First-principles data

* Nb$_{2}$WHfO$_{8}$ in C2/m: r2SCAN calculated E$_{g}$ 0.00 eV
* SiO2 in C2, +2% biaxial strain in the (001) plane, other dimensions held: PBE mean in-plane stress (negative in compression) 2.832 GPa
* GeSi$_{5}$C$_{5}$Sn in Pm: PET-MAD-S 1.6 (machine-learned potential) bulk modulus K 170 GPa
* CuAu-ordered copper indium telluride in P$\bar{4}$m2: PBEsol average volume per atom 29.7 Å^3/atom [experiment: CuInTe2 (I-42d): volume 29.33 Å³/atom (diffraction)]
* CdPb$_{3}$SeTe$_{3}$ in P4/mmm: PW91 (remark: doubtful) DOS within ~0.2 eV of E$_{F}$ 0.092 states/eV per atom
* PtPd$_{2}$NiSi$_{4}$ in Pm, uniaxial strain ∥ [100]: -1%: MACE-MPA-0 (machine-learned potential) average volume per atom 14.2 Å^3/atom
* NbMoSSe$_{3}$ in P3m1: PBE+D3(BJ) average volume per atom 19.7 Å^3/atom
* HgZnSSe in P3m1: PBEsol (remark: doubtful) c lattice constant 20.39 Å